calciotantite (CaTa$_4$O$_{11}$) by HSEsol => static dielectric constant 32.4 [expt.: static permittivity 52.3 (along c, LCR meter)]
NdFeO$_3$ perovskite by LDA => volume 10.6 Å³ per atom [expt.: volume 11.82 Å³/atom (293 K, diffraction)]
antifluorite Li$_2$Te by vdW-DF3-opt2 => lattice constant a 6.471 Å [expt.: a = 6.504 Å (antifluorite)]
wurtzite CuH by rev-vdW-DF2 => isotropic shear modulus 32.7 GPa, isotropic Young's modulus 89.2 GPa, isotropic Poisson's ratio 0.366, elastic constant C11 155 GPa, elastic constant C12 90.5 GPa, elastic constant C13 88.2 GPa
C15 CaAl2 (Fd-3m) by SCAN => elastic constant C33 122 GPa, elastic constant C44 40.8 GPa, elastic constant C66 40.8 GPa
tetragonal PbWO$_4$, at the r2SCAN geometry by r²SCANh => theoretical least direct gap 4.47 eV [expt.: optical gap 3.8 eV (Urbach fit of room-temperature absorption edge)]
fluorite-type SrCl2 (Fm-3m) by r2SCAN => cohesive energy 4.30 eV per atom [expt.: cohesive energy 4.23 eV per atom (heats of formation)]
delta-AlO(OH) (Pmn2$_1$, No. 31) by r²SCAN+D4 => lattice constant a 2.826 Å, lattice constant b 4.212 Å, lattice constant c 4.700 Å [expt.: a = 2.83 Å (single crystal, 295 K, single-crystal X-ray diffraction, on the paper's own axes)]